DFT results

NiTiGe (space group Pnma), +0.75% (001) biaxial strain by r2SCAN meta-GGA -> wavenumber of the lowest-lying optical phonon at the Brillouin zone centre (negative if imaginary) 107.7 1/cm
GaAs, ε_[111] = +1.2%, uniaxial by HSE06 hybrid DFT -> calculated minimum vertical band gap 1.278 eV, strain-induced change in total energy 1.362 meV per atom, uniaxial stress σ (positive in tension) 1.682 GPa; vs experiment: unstrained GaAs (F-43m): band gap = 1.42 eV (300 K, bulk)
CdI2-type SiS2 (space group P-3m1), at 4.5 GPa by PET-OMAD-S+D3(BJ) (machine-learned potential) -> atomic volume 16 Å³/atom; vs experiment: SiS2 (I-42d) at ambient pressure: volume = 21.34 Å³/atom (diffraction)
PbNb2C (space group P6_3/mmc), constrained to the Nb2GaC lattice by DFT-LDA -> electronic DOS in a window of about ±0.2 eV centered on the Fermi energy 0.411 states/eV per atom
Sr2GeO4 (space group I4/mmm) by DFT (PBEsol) -> average high-frequency dielectric constant 4.101, polarization-averaged long-wavelength refractive index 2.025, optical anisotropy Δn (n_e − n_o) -0.005
Pb5SrTe6 (space group C2/m) by SCAN+rVV10 (remark: doubtful: it includes the strain energy of another functional's geometry) -> ΔE_f -0.6 eV atom⁻¹
Au2RbK2CsP2 (space group Pm) by HSE06 hybrid DFT (remark: without LO-TO splitting) -> maximum zone-center phonon frequency (no LO-TO splitting) 305 1/cm
Ti3ZrS8 (space group R-3m), under 3 GPa by DFT (PBEsol) (remark: without LO-TO splitting) -> maximum zone-center phonon frequency (no LO-TO splitting) 386 1/cm
Al2GaYN4 (space group Cm) by LC-ωPBE -> calculated minimum vertical band gap 9.203 eV
Co3IrNb2 (space group R-3m) by PET-OMat-S (machine-learned potential) -> wavenumber of the lowest-lying optical phonon at the Brillouin zone centre (negative if imaginary) -64.99 1/cm
Ir2LaGeSi (space group I4mm) by HSE06 hybrid DFT -> calculated band gap E_g 0.0 eV
PdCu4Sn (space group F-43m) by PET-OMAD-S (machine-learned potential) -> atomic volume 13 Å³/atom